{"formula": "Mo1 Ni1", "sg": "P4/nmm, #129", "xc": "PET-OMat-S (machine-learned potential)", "lowest optical phonon at the zone centre (negative if imaginary) [cm⁻¹]": 38.02}
{"formula": "Al2 N1 P1", "sg": "R3m, #160", "xc": "PBEsol", "shear modulus (Hill average) [GPa]": 53.07, "Young's modulus (Hill average) [GPa]": 137.5, "elastic constant C11 [GPa]": 177.7, "elastic constant C12 [GPa]": 62.91, "elastic constant C13 [GPa]": 69.41, "elastic constant C33 [GPa]": 271.0}
{"formula": "ordered Ga₂Te₁.₅Se₁.₅", "sg": "P1, #1", "case": "pressure: 8 GPa", "xc": "PBEsol", "computed smallest direct gap [eV]": 0.843}
{"formula": "Au2 Ba1 Cd1 Ga1", "sg": "I4̄m2, #119", "xc": "PET-OMat-S (machine-learned potential)", "bulk modulus [GPa]": 51}
{"formula": "As1 Cu1 Ga2 S2", "sg": "I4̄m2, #119", "xc": "rSCAN", "electron effective mass [electron masses]": 0.10}
{"formula": "Ca3 F8 Pb1", "sg": "Pm3̄m, #221", "xc": "optPBE-vdW", "bulk modulus [GPa]": 77}
{"formula": "Co5 Mn1 Pt2", "sg": "I4/mmm, #139", "xc": "WC", "magnetic moment [μB per atom]": 1.56}
{"formula": "Ge1 Hf1 P1", "sg": "P4/nmm, #129", "xc": "HSE06", "density of states within about 0.2 eV of the Fermi level [states/eV per atom]": 0.285}
{"formula": "Al1 F6 Y1", "sg": "Fm3̄m, #225", "xc": "HSE06", "remark": "doubtful: it includes the strain energy of another functional's geometry", "formation energy [eV per atom]": -4.06}
{"formula": "Pt1 S6 Sn1 Ti1", "sg": "R3, #146", "case": "pressure: 2 GPa", "xc": "LDA", "volume [Å³ per atom]": 18.4}
{"formula": "Mg1 Pt2 Sr1 Zr1", "sg": "I4̄m2, #119", "case": "with the lattice vectors of SrMgTiPt₂", "xc": "r2SCAN", "resistivity times mean free path, ρλ (along c) [10⁻¹⁶ Ω m²]": 18.32}
{"formula": "Bi2 S2 Se1", "sg": "R3m, #160", "xc": "HSE06+D3(BJ)", "computed smallest direct gap [eV]": 0.875, "hole mass (harmonic mean over directions) [m_e]": 0.259}
{"formula": "C1 Hf3 N3 Ta1", "sg": "Pmm2, #25", "xc": "r2SCAN", "formation energy [eV per atom]": -1.56}
{"formula": "CaZnGe", "sg": "Cmcm", "xc": "HSE06", "volume [Å³ per atom]": 22.0}
{"formula": "NiMn", "sg": "R-3m", "measured": "NiMn (P4/mmm): volume = 11.89 Å³/atom (diffraction)", "xc": "HSE06", "volume [Å³ per atom]": 13.8}
{"formula": "Au1 F6 La1", "sg": "Fm3̄m, #225", "xc": "SevenNet-l3i5 (machine-learned potential)", "volume [Å³ per atom]": 22.0}
{"formula": "Cu4 La1 Lu1 Ni6", "sg": "P6/mmm, #191", "xc": "r2SCAN", "volume [Å³ per atom]": 13.9}
{"formula": "S3 Se3 Sn2 Zr1", "sg": "P3m1, #156", "xc": "M06-SX", "computed smallest direct gap [eV]": 1.771}
{"formula": "Mo1 Pt2", "sg": "Immm, #71", "case": "-3% strain along [010], no Poisson relaxation", "xc": "PBEsol", "density of states within about 0.2 eV of the Fermi level [states/eV per atom]": 0.581, "mean Fermi velocity [10⁵ m/s]": 5.452, "energy relative to the unstrained cell [meV/atom]": 20.15, "uniaxial stress, positive in tension [GPa]": -15.01}
{"formula": "Ni1 Y1 Zn4", "sg": "R3m, #160", "case": "with the lattice vectors of YPdZn₄", "xc": "PBEsol", "lowest optical phonon at the zone centre (negative if imaginary) [cm⁻¹]": 66.68}
{"formula": "ordered NaGaS₀.₅Se₁.₅", "sg": "C2, #5", "xc": "PBEsol", "remark": "without LO-TO splitting", "highest zone-center phonon [cm⁻¹]": 350}
{"formula": "MoSi2-type Au₂Al", "xc": "r2SCAN", "density of states within about 0.2 eV of the Fermi level [states/eV per atom]": 0.221, "mean Fermi velocity [10⁵ m/s]": 12.33}
{"formula": "Al1 B1 In4 Ir4", "sg": "C2/m, #12", "xc": "HSE06", "transverse speed of sound in a polycrystal [km/s]": 2.338, "elastic Debye temperature [K]": 304.8}
{"formula": "Ba1 C1 F1", "sg": "C2/m, #12", "xc": "PBEsol", "formation energy [eV per atom]": -1.90}